DFT results

- WMoS4, sheet, -1% uniaxial strain along a shortest lattice vector: LAK ionization energy 6.02 eV
- trigonal HgZn<sub>2</sub>S<sub>3</sub> (#156), +1% biaxial strain in the (0001) plane, other dimensions held: r2SCAN average nearest-neighbor distance 2.391 Å, minimum first-shell coordination distance d<sub>min</sub> of S 2.330 Å, maximum distance from S to its first-shell neighbors 2.540 Å
- orthorhombic Mg<sub>2</sub>AsO<sub>5</sub> (#58), -1% uniaxial strain along [010]: PBEsol ΔE vs. the undeformed cell 0.417 meV atom⁻¹, tension-positive uniaxial stress -0.739 GPa
- YIn2GaN4 (Cm): LDA (remark: doubtful: it includes the strain energy of another functional's geometry) heat of formation -0.62 eV per atom
- Ba2TiSnO6 (P4/mmm), at 5 GPa: LDA atomic volume 12.7 A^3/atom
- LaAlO3 (P21/m): PBEsol atomic volume 13.9 A^3/atom; vs experimental value: LaAlO3 (Pm-3m): volume 11.08 Å³/atom (diffraction)
- NbAsP (Cm), -2.25% uniaxial strain along [010]: PBEsol N(E) within ~0.4 eV of E<sub>F</sub> 0.162 states/eV per atom, ΔE vs. the undeformed cell 6.064 meV atom⁻¹, tension-positive uniaxial stress -4.941 GPa
- LuY2Ni3Sb3 (P3m1), +1% uniaxial strain along [11-20]: PBE calculated E<sub>g</sub>^dir 0.931 eV
- orthorhombic CuBiO<sub>2</sub> (#71): PBEsol electron effective mass m* 0.36 m0
- Mo6C5 (C2/m), +2% uniaxial strain along [100]: PBEsol N(E) within ~0.4 eV of E<sub>F</sub> 0.593 states/eV per atom, ΔE vs. the undeformed cell 4.023 meV atom⁻¹, tension-positive uniaxial stress 6.075 GPa
- GeSe, sheet: RPBE (remark: doubtful: it relaxed to a cell whose proportions differ from the given one's by over 8%) calculated band gap E<sub>g</sub> 1.68 eV
- tetragonal SnPb<sub>3</sub> (#115): LDA N(E) within ~0.2 eV of E<sub>F</sub> 0.264 states/eV per atom
- hexagonal Cs<sub>3</sub>MnNi<sub>2</sub>F<sub>9</sub> (#194): PBE+U net magnetization 0.00 μB per atom
- hexagonal NiCu<sub>9</sub> (#187): MACE-MPA-0 (machine-learned potential) atomic volume 11.9 A^3/atom
- tetragonal PtCu<sub>2</sub>Al<sub>3</sub> (#123), +1.12% shear strain between [001] and [100]: EAM (force field) ΔE vs. the undeformed cell 0.249 meV atom⁻¹, τ 0.481 GPa
- Pb2HfTiO6 (Pmm2): PBEsol (remark: doubtful) atomic volume 13.3 A^3/atom
- trigonal ordered Ga<sub>0.5</sub>Al<sub>0.5</sub>P (#156), -2.4% biaxial strain in the (11-20) plane: PBE reciprocal of the direction-averaged inverse hole effective mass 0.338 m0, ΔE vs. the undeformed cell 13.20 meV atom⁻¹, direction-averaged in-plane stress σ<sub>ip</sub> (positive for tension) -4.198 GPa
- hexagonal chromium disilicide, -2.25% biaxial strain in the (0001) plane, other dimensions held: PBE ΔE vs. the undeformed cell 19.88 meV atom⁻¹, direction-averaged in-plane stress σ<sub>ip</sub> (positive for tension) -12.13 GPa
- trigonal Cu<sub>2</sub>ZnSnO<sub>4</sub> (#164), +0.75% biaxial strain in the (0001) plane: SevenNet-0 (machine-learned potential) ΔE vs. the undeformed cell 0.594 meV atom⁻¹, direction-averaged in-plane stress σ<sub>ip</sub> (positive for tension) 0.927 GPa
- Ga3NSb2 (P3m1): PBE heat of formation 0.17 eV per atom
- clinoenstatite (magnesium metasilicate), -0.8% biaxial strain in the (010) plane: rigid-ion Morse (force field) atomic volume 10.6 A^3/atom; vs experimental value: unstrained MgSiO3 (P21/c): volume 10.46 Å³/atom (diffraction)
- monoclinic ScInYGaN<sub>4</sub> (#10): PBEsol lattice constant a 5.646 Å, unit-cell parameter b 3.207 Å, lattice constant c 5.666 Å, ρ 6.444 g/cc, average nearest-neighbor distance 2.211 Å, conventional unit cell angle β 109.9 °
- monoclinic HfPtS<sub>4</sub> (#10), +2% biaxial strain in the (100) plane, other dimensions held: PET-MAD-S 1.6+D3(BJ) (machine-learned potential) ΔE vs. the undeformed cell 7.613 meV atom⁻¹, direction-averaged in-plane stress σ<sub>ip</sub> (positive for tension) 2.869 GPa
- trigonal FeBN<sub>2</sub> (#164), at 2 GPa: rev-vdW-DF2 (V − V<sub>0</sub>)/V<sub>0</sub> -4.134 %